GGA-PBEsol run on zinc germanium nitride (space group R3m, rhombohedral), -2% uniaxial strain along [0001] finished: atomic volume = 11 A^3/atom [expt.: unstrained ZnGeN2 (Pna21): volume 11.40 Å³/atom (diffraction)]
GGA-PBE run on Sr₂RuSnO₆ (space group P4/mmm, tetragonal), at 2 GPa (remark: not the ground state) finished: atomic volume = 13 A^3/atom
LDA run on Au₅Sn (space group R32, rhombohedral), -3% uniaxial strain along [1-100] finished: atomic volume = 17 A^3/atom [expt.: unstrained Au5Sn (R32): volume 17.88 Å³/atom (diffraction)]
GFN1-xTB (tight binding) run on In₄PAs₃ (space group I-42m, tetragonal) finished: atomic volume = 28 A^3/atom
GGA-PBE run on SnGe (space group I-4m2) finished: atomic volume = 24 A^3/atom
PET-OMat-S (machine-learned potential) run on Ga₇As₆Sb (space group I-4m2, tetragonal), -1.6% biaxial strain in the (001) plane finished: atomic volume = 24 A^3/atom
PET-OMAD-S+D3(BJ) (machine-learned potential) run on InGa₃N₄ (space group Cm, monoclinic), -3% biaxial strain in the (100) plane finished: atomic volume = 12 A^3/atom
GGA-PBEsol run on Al₂PAs (space group P-4m2, tetragonal) finished: atomic volume = 22 A^3/atom
MACE-MPA-0 (machine-learned potential) run on HfPbCSn (space group P3m1, trigonal) finished: atomic volume = 22 A^3/atom
PBE+D3(BJ) run on GaBP2 (space group P-4m2) finished: atomic volume = 15 A^3/atom
GGA-PBEsol run on Ti₂SiGe (space group Pmmm, orthorhombic) finished: atomic volume = 15 A^3/atom
PBE+D3(BJ) run on SnReS2Se2 (space group P3m1) finished: atomic volume = 21 A^3/atom
MACE-MPA-0 (machine-learned potential) run on CrFe₃ (space group C2/m, monoclinic) finished: atomic volume = 11 A^3/atom
r2SCAN+rVV10 run on HfSiC2 (space group P-4m2) finished: atomic volume = 13 A^3/atom
r²SCAN run on LiSbSe₂ (space group R-3m, rhombohedral) finished: atomic volume = 23 A^3/atom
GGA-PBE run on BiMn2SbO6 (space group R3), spins alternating (0001) planes finished: atomic volume = 13 A^3/atom
MACE-MPA-0 (machine-learned potential) run on VTaCSi (space group R3m, rhombohedral), -1.2% biaxial strain in the (0001) plane finished: atomic volume = 13 A^3/atom
r²SCAN run on ferroelectric sodium nitrite finished: atomic volume = 13 A^3/atom [expt.: volume 13.83 Å³/atom (diffraction)]
GGA-PBE run on NiPt (space group Pm-3m, cubic) finished: atomic volume = 13 A^3/atom
LDA run on Mo₆C₅ (space group C2/m, monoclinic) finished: atomic volume = 11 A^3/atom
LAK run on La2TiMoN4 (space group P-6m2) finished: atomic volume = 13 A^3/atom
r²SCAN run on zinc-blende beryllium sulphide finished: atomic volume = 14 A^3/atom
GGA-PBEsol run on Ni₃Ag₃Sn₂ (space group Amm2, orthorhombic), -3% biaxial strain in the (001) plane finished: atomic volume = 15 A^3/atom
PET-OMAD-S (machine-learned potential) run on TiTa (space group P-6m2) finished: atomic volume = 17 A^3/atom